trigonal YScTi2O6 in P-3m1, No. 164 / MACE-MPA-0 (machine-learned potential) (remark: without LO-TO splitting) / top optical phonon 573 cm-1
cubic PbMoO3, at a pressure of 2 GPa / GGA-PBE (remark: without LO-TO splitting) / top optical phonon 562 cm-1
hexagonal ordered Ta0.5Nb0.5C in P-6m2, No. 187 / MACE-MPA-0 (machine-learned potential) (remark: without LO-TO splitting) / top optical phonon 479 cm-1
rhombohedral CsGeCl3, +0.75% equibiaxial strain in (0001) / GGA-PBE (remark: without LO-TO splitting) / top optical phonon 228 cm-1; vs experiment: unstrained CsGeCl3 (R3m): highest zone-centre phonon 237 cm⁻¹ (powder, unpolarised Raman)
Mg3Zn2CdS3Se3 in P31m, -2.4% uniaxial strain along [0001] / GGA-PBEsol (remark: without LO-TO splitting) / top optical phonon 346 cm-1
orthorhombic BiTaO4 in Cmmm, No. 65 / GGA-PBEsol (remark: without LO-TO splitting) / top optical phonon 760 cm-1
CrCl3, sheet, +1% biaxial strain in its plane / GGA-PBEsol (remark: without LO-TO splitting) / top optical phonon 375 cm-1
In2AsAlN4 in Pm / PET-OMat-S (machine-learned potential) (remark: without LO-TO splitting) / top optical phonon 747 cm-1
cubic LaAlO3 in Pm-3m, No. 221, -3% uniaxial strain parallel to [111] / LDA (remark: without LO-TO splitting) / top optical phonon 733 cm-1
B1 NaI / AM05 (remark: without LO-TO splitting) / top optical phonon 103 cm-1; vs experiment: NaI (Fm-3m): highest zone-centre phonon 115 cm⁻¹ (film, far-infrared transmission)
IrO2 in P42/mnm, +1.5% biaxial strain in the (001) plane, other dimensions held / MACE-MPA-0 (machine-learned potential) (remark: without LO-TO splitting) / top optical phonon 614 cm-1; vs experiment: unstrained IrO2 (rutile, P42/mnm): highest zone-centre phonon 752 cm⁻¹ (A1g, highest of Raman-active modes only, Raman scattering)
cubic Bi2O3 in Fd-3m, No. 227 / CHGNet 0.3.0+D3(BJ) (machine-learned potential) (remark: without LO-TO splitting) / top optical phonon 576 cm-1
tetragonal TiBiAl2O6 in P4/mmm, No. 123 / MACE-MPA-0 (machine-learned potential) (remark: without LO-TO splitting) / top optical phonon 854 cm-1
SiTeO4 in Cmmm / MACE-MPA-0+D3(BJ) (machine-learned potential) (remark: without LO-TO splitting) / top optical phonon 767 cm-1
TiN / GGA-PBEsol (remark: without LO-TO splitting) / top optical phonon 535 cm-1
trigonal YBr in P-3m1, No. 164 / rVV10 (remark: without LO-TO splitting) / top optical phonon 220 cm-1
Ga3PAs2 in P3m1 / GGA-PBE (remark: without LO-TO splitting) / top optical phonon 342 cm-1
ZrGeO4 in Pmc21 / rigid-ion Morse (force field) (remark: doubtful: it relaxed to a cell whose proportions differ from the given one's by over 8%; without LO-TO splitting) / top optical phonon 912 cm-1; vs experiment: ZrGeO4 (I41/a): highest zone-centre phonon 802 cm⁻¹ (powder, Raman spectroscopy)
trigonal K3ClI2 in P-3m1, No. 164, -1.2% equibiaxial strain in (11-20) / GGA-PBEsol (remark: without LO-TO splitting) / top optical phonon 153 cm-1
orthorhombic Al3PAs2 in Imm2, No. 44 / LDA (remark: without LO-TO splitting) / top optical phonon 422 cm-1
rhombohedral LiSbF6 in R-3, No. 148 / GGA-PBEsol (remark: without LO-TO splitting) / top optical phonon 636 cm-1
rhombohedral BiRuTi2O6 in R3, No. 146 / PET-OMat-S (machine-learned potential) (remark: without LO-TO splitting) / top optical phonon 564 cm-1
orthorhombic K2Ta2P3Cl3 in Amm2, No. 38 / MACE-MPA-0 (machine-learned potential) (remark: without LO-TO splitting) / top optical phonon 314 cm-1
rhombohedral ordered Ge0.3Si0.7 in R3m, No. 160 / Tersoff (force field) (remark: without LO-TO splitting) / top optical phonon 519 cm-1; vs experiment: Ge0.3Si0.7 (alloy, Fd-3m): highest zone-centre phonon 499 cm⁻¹ (film, Raman)
cubic NiAl2 in Fm-3m, No. 225 / PET-OMat-S (machine-learned potential) (remark: without LO-TO splitting) / top optical phonon 298 cm-1
rock-salt InTe, at a pressure of 1 GPa / GGA-PBE (remark: without LO-TO splitting) / top optical phonon 85 cm-1
tetragonal LiAlZr2O6 in P4/mmm, No. 123 / SevenNet-0 (machine-learned potential) (remark: without LO-TO splitting) / top optical phonon 809 cm-1
tetragonal ordered In0.5Al0.5Sb in P-4m2, No. 115, +0.8% uniaxial strain parallel to [001] / r²SCAN (remark: without LO-TO splitting) / top optical phonon 312 cm-1
trigonal Zn6S5Se in P3m1, No. 156 / GGA-PBEsol (remark: without LO-TO splitting) / top optical phonon 337 cm-1
monoclinic YLuTa2O8 in P2, No. 3 / MACE-MPA-0 (machine-learned potential) (remark: without LO-TO splitting) / top optical phonon 783 cm-1
In2CTe in R3m, +2% biaxial strain in the (0001) plane / GGA-PBE (remark: without LO-TO splitting) / top optical phonon 478 cm-1
cubic In2Cu in Fm-3m, No. 225, +0.8% uniaxial strain parallel to [001] / PET-OMat-S (machine-learned potential) (remark: without LO-TO splitting) / top optical phonon 139 cm-1